Simulation summary

rhombohedral cesium triiodide (R-3m) was studied in LDA, where its calculated energy gap equals 1.77 eV. In the lab, CsI3 (Pnma) shows a band gap of 1.79 eV (single crystal).

rhombohedral CoB2SnO6 (R-3) was studied in LDA+U, where its calculated energy gap equals 2.06 eV.

Within r2SCAN, orthorhombic MgCd2Hg2Se5 (Imm2) is found to have a calculated energy gap of 0.53 eV.

trigonal Cs2La2TeSe3 (P3m1) (+1% (11-20) biaxial strain) was studied in evGW0@r2SCAN, where its calculated energy gap equals 2.86 eV.

Within AM05, monoclinic Fe2Pd3Ni3 (Pm) (-0.75% (001) biaxial strain) is found to have a calculated energy gap of 0.00 eV.

Within WC, tetragonal YAuZn2Ge (I4mm) is found to have a calculated energy gap of 0.00 eV.

Within PBEsol, orthorhombic CaCuBi (Pnma) is found to have a calculated energy gap of 0.00 eV.

rhombohedral zinc cyanamide (R-3m) was studied in revM11, where its calculated energy gap equals 8.57 eV. When ZnCN2 (I-42d) is measured, the band gap is 4.32 eV (indirect gap).

Within LDA, orthorhombic Ca2V2S3O3 (Fmm2) (remark: not the ground state) is found to have a calculated energy gap of 0.00 eV.

Within PBEsol, tetragonal BaEuCu2Se2F2 (P4mm) (-1% (001) biaxial strain) (remark: doubtful: the gap is so narrow that the bands may be crossed or inverted) is found to have a calculated energy gap of 0.02 eV.

monoclinic C2H4P4 (Cc) was studied in HSE06+D3(BJ), where its calculated energy gap equals 1.83 eV.

Within HSE06, tetragonal BaCu2O2 (I41/amd) is found to have a calculated energy gap of 2.68 eV.

Within r2SCAN+rVV10, trigonal MoSn2S2Se4 (P3m1) (pressure: 4.5 GPa) is found to have a calculated energy gap of 0.00 eV.

Within HSE06, Zn2Si2PSb2As (P1) (P1 order with 67% unlike pairs) is found to have a calculated energy gap of 1.51 eV.

Within DD-r2SCANH, rhombohedral CsCl3 (R-3m) is found to have a calculated energy gap of 6.29 eV.

Within HSE06+D3(BJ), monoclinic C2H6Cd (P21/c) (pressure: 2 GPa) is found to have a calculated energy gap of 4.96 eV.

Within MN15-L, tetragonal CaCuFeGe2 (I-4m2) (-2.4% (001) biaxial strain) (remark: not the ground state) is found to have a calculated energy gap of 0.00 eV.

monoclinic germanium tetrafluoride (C2/c) (ε_biax = +3% in the (010) plane, all other strains zero) was studied in GAM, where its calculated energy gap equals 5.94 eV.

Ca2Pt2GaSn3 (Cm) (at 0.5 GPa) was studied in r2SCAN+SOC, where its calculated energy gap equals 0.00 eV.

Within HSE06, wurtz-stannite MgCu2SiSe4 ([010] axis strained uniaxially by +1%) is found to have a calculated energy gap of 2.13 eV.

cubic UPt4Cd (F-43m) was studied in WC (remark: not the ground state), where its calculated energy gap equals 0.00 eV.

Within HSE06, tetragonal manganese mononitride (I4/mmm) (ε_biax = +2% in the (001) plane, all other strains zero) is found to have a calculated energy gap of 0.00 eV.

orthorhombic Mg2Pd2Ga (Immm) was studied in r2SCAN, where its calculated energy gap equals 0.00 eV.

Within r2SCAN, Fe3Ni (R-3m) is found to have a calculated energy gap of 0.00 eV.

monoclinic Lu6O3N2 (C2/m) was studied in HSE12, where its calculated energy gap equals 0.00 eV.

Within PBEsol, La2CuO4 (Cmce) (-3% biaxial strain in the (001) plane) is found to have a calculated energy gap of 0.00 eV.

Within PBEsol, In7AlSb8 (Pmm2) (-4.5% uniaxial strain along [001]) is found to have a calculated energy gap of 0.00 eV.

Within rev-vdW-DF2, Zr2Hf2PtSe10 (P3m1) (-0.75% uniaxial strain along [11-20]) is found to have a calculated energy gap of 0.00 eV.

orthorhombic Zr2Cu3AgSn4 (C222) was studied in HSE06, where its calculated energy gap equals 0.00 eV.

Within TPSS, rhombohedral Ti3Si4C7 (R3m) (+0.8% (0001) biaxial strain) is found to have a calculated energy gap of 0.91 eV.

monoclinic RuGe (C2/m) ([001] axis strained uniaxially by -2%) was studied in optPBE-vdW, where its calculated energy gap equals 0.00 eV. In the lab, unstrained RuGe (B20 cubic, P213) shows a band gap of 0.15 eV (ceramic, electrical resistivity).

Within HSE06, Ca2CO4 (Pnma) is found to have a calculated energy gap of 5.47 eV.